Simulation summary

We ran r²SCAN on CaAu3SnGe (P-6m2) and found that its atomic volume is 22.0 Å3/atom.

When ReIr5 (Cmmm) (+1.5% biaxial strain in the (001) plane) is calculated with PET-OMAD-S (machine-learned potential), the atomic volume is 14.4 Å3/atom.

We ran r²SCAN on orthorhombic HfMoPt$_4$ intermetallic (Pmmm, #47) and found that its atomic volume is 15.9 Å3/atom.

When tetragonal Li$_2$RbPS$_4$ (I-42m, #121) is calculated with PBEsol, the atomic volume is 21.9 Å3/atom.

When SrWO4 (P2/c) is calculated with PBEsol, the atomic volume is 13.7 Å3/atom.

We ran PET-OMat-S (machine-learned potential) on CaAl2Ge2O8 (P-3) and found that its atomic volume is 14.2 Å3/atom.

When BaCaS2 (R-3m) (+1.6% biaxial strain in the (0001) plane) is calculated with PET-MAD-S 1.6 (machine-learned potential), the atomic volume is 28.4 Å3/atom.

We ran r2SCAN+rVV10 on tetragonal Ba$_2$NbO$_4$ (barium niobium oxide) (I4/mmm, #139) and found that its atomic volume is 15.9 Å3/atom.

We ran PBEsol on orthorhombic Ti$_2$TaAu intermetallic (Ama2, #40) and found that its atomic volume is 16.4 Å3/atom.

When tetragonal Ti$_2$NiPd intermetallic (P4mm, #99) is calculated with PBEsol, the atomic volume is 14.2 Å3/atom.

We ran r2SCAN+rVV10 on W3VSe4Te4 (Pmm2) and found that its atomic volume is 23.2 Å3/atom.

We ran PBEsol on rhombohedral AlBP$_2$ (R3m, #160) (external pressure of 4 GPa) and found that its atomic volume is 15.3 Å3/atom.

When hexagonal ZrSi$_2$ (zirconium silicide) (P6$_2$22, #180) is calculated with r²SCAN, the atomic volume is 16.6 Å3/atom. In the lab, ZrSi2 (Cmcm) shows a volume of 16.71 Å³/atom (diffraction).

We ran PET-MAD-S 1.6+D3(BJ) (machine-learned potential) on Cd3HgSTe3 (P3m1) and found that its atomic volume is 32.1 Å3/atom.

We ran PET-OMAD-S (machine-learned potential) on orthorhombic Cd$_3$ZnSeTe$_3$ (Pmm2, #25) and found that its atomic volume is 31.1 Å3/atom.

When orthorhombic NbRuIrCo intermetallic (Pmmm, #47) ((001) plane strained biaxially by +0.8%) is calculated with r2SCAN+rVV10, the atomic volume is 13.8 Å3/atom.

When rhombohedral BaSeSO$_6$ (R3, #146) ((0001) plane strained biaxially by -0.8%) is calculated with rVV10, the atomic volume is 21.6 Å3/atom.

When trigonal Hf$_3$C$_2$N (P-3m1, #164) is calculated with HSEsol+SOC, the atomic volume is 12.0 Å3/atom.

We ran PBEsol on ZnSiN2 (R3m) (at 6 GPa) and found that its atomic volume is 10.1 Å3/atom.

We ran PET-MAD-S 1.6 (machine-learned potential) on tetragonal CsSrH$_2$F (P4/mmm, #123) and found that its atomic volume is 22.4 Å3/atom.

When cubic Rb$_2$MgCdF$_6$ (rubidium magnesium cadmium fluoride) (Fm-3m, #225) ((001) plane strained biaxially by +2.25%) is calculated with SevenNet-l3i5 (machine-learned potential), the atomic volume is 16.4 Å3/atom.

When orthorhombic TaW$_2$MoSi$_8$ (tantalum tungsten molybdenum silicide) (Cmmm, #65) is calculated with HSE06, the atomic volume is 13.6 Å3/atom.

We ran HSE06+D3(BJ) on triclinic ordered InSe$_{0.5}$S$_{2.5}$ (P1, #1) and found that its atomic volume is 24.5 Å3/atom.

When orthorhombic K$_3$F$_2$Cl (Immm, #71) is calculated with PBEsol, the atomic volume is 23.5 Å3/atom.

When rhombohedral In$_2$Ga$_2$PAs$_3$ (R3m, #160) is calculated with r²SCAN, the atomic volume is 24.9 Å3/atom.

When SrCo2In2 (I4/mmm) is calculated with HSE06, the atomic volume is 21.3 Å3/atom.

We ran r2SCAN+rVV10 on monoclinic NiAlF$_6$ (nickel aluminum fluoride) (C2/m, #12) and found that its atomic volume is 10.7 Å3/atom.

We ran r²SCAN on monoclinic ordered In$_3$Se$_{1.5}$S$_{0.5}$ (Pm, #6) and found that its atomic volume is 26.5 Å3/atom.

When monoclinic Ag$_2$HgGeS$_3$Te (Cm, #8) ((001) plane strained biaxially by +1.5%) is calculated with r²SCAN, the atomic volume is 25.2 Å3/atom.

We ran r2SCAN+rVV10+SOC on tetragonal Pb$_2$TiNbO$_6$ (lead titanium niobium oxide) (P4/mmm, #123) ((001) plane strained biaxially by +1%) and found that its atomic volume is 12.9 Å3/atom.

We ran PBEsol on cubic CoZnSb (cobalt zinc antimonide) (F-43m, #216) and found that its atomic volume is 16.4 Å3/atom.

We ran HSE06+D3 on trigonal As$_2$Se$_3$ (P-3m1, #164) (external pressure of 2 GPa) and found that its atomic volume is 22.0 Å3/atom. Measurements on As2Se3 (P21/c) at ambient pressure find a volume of 25.62 Å³/atom (diffraction).